We ran optB86b-vdW on D019 Fe₃Ga ((101̄0) biaxial strain, ε = -0.8%) and found that its density of states within about 0.2 eV of the Fermi level is 0.811 states/eV per atom, its spin polarisation near the Fermi level is 20.16 % and its largest spin moment on one atom is 2.085 μB. As measured, unstrained Fe3Ga (Fm-3m) has an ordered moment of 2.5 μB (for Fe). We ran AM05 on Ca₂Pt₃Au [No. 166] and found that its density of states within about 0.2 eV of the Fermi level is 0.616 states/eV per atom. We ran WC on antiperovskite La₃InO (under 1.5 GPa pressure) and found that its density of states within about 0.2 eV of the Fermi level is 0.630 states/eV per atom. We ran r2SCAN meta-GGA on Heusler TiCo₂Ge and found that its density of states within about 0.2 eV of the Fermi level is 0.206 states/eV per atom, its mean Fermi velocity is 4.332 10⁵ m/s, its spin polarisation near the Fermi level is 99.92 % and its largest spin moment on one atom is 1.187 μB. When ScAgPb [No. 216] is calculated with TM, the density of states within about 0.2 eV of the Fermi level is 0.183 states/eV per atom and the mean Fermi velocity is 3.854 10⁵ m/s. When Ru2CuAl3 [Cmmm] (at 5 GPa) is calculated with HSE06 hybrid DFT, the density of states within about 0.2 eV of the Fermi level is 0.196 states/eV per atom. When Nb₃MoC₂N₂ [No. 25] is calculated with r²SCAN+SOC, the density of states within about 0.2 eV of the Fermi level is 0.419 states/eV per atom. We ran DFT (PBEsol) on BaRhSnGe2 [I4mm] (on the lattice of BaNiSnGe2) and found that its density of states within about 0.2 eV of the Fermi level is 0.338 states/eV per atom, its Drude plasma energy (mean over directions) is 4.122 eV, its Drude plasma energy (in the basal plane) is 3.961 eV, its Drude plasma energy (along c) is 4.427 eV, its resistivity times mean free path, ρλ (mean over directions) is 19.77 10⁻¹⁶ Ω m² and its resistivity times mean free path, ρλ (in the basal plane) is 21.57 10⁻¹⁶ Ω m². We ran DFT (PBEsol) on TiMnCoSn [F-43m] (+3% biaxial strain in the (001) plane) and found that its density of states within about 0.2 eV of the Fermi level is 0.360 states/eV per atom, its mean Fermi velocity is 1.538 10⁵ m/s, its energy relative to the unstrained cell is 26.20 meV/atom and its mean in-plane stress, positive in tension is 9.928 GPa. We ran WC on ScReNi4 [F-43m] and found that its density of states within about 0.2 eV of the Fermi level is 1.394 states/eV per atom, its spin polarisation near the Fermi level is 4.36 % and its largest spin moment on one atom is 0.928 μB. When Y₃RuZn₂ [No. 123] is calculated with vdW-DF-cx, the density of states within about 0.2 eV of the Fermi level is 0.808 states/eV per atom. When CoGa₂ [No. 123] ((110) biaxial strain, ε = +2%) is calculated with r²SCAN+rVV10, the density of states within about 0.2 eV of the Fermi level is 0.516 states/eV per atom, the mean Fermi velocity is 5.487 10⁵ m/s, the Drude plasma energy (mean over directions) is 5.878 eV, the resistivity times mean free path, ρλ (mean over directions) is 9.430 10⁻¹⁶ Ω m², the energy relative to the unstrained cell is 8.753 meV/atom and the mean in-plane stress, positive in tension is 4.747 GPa.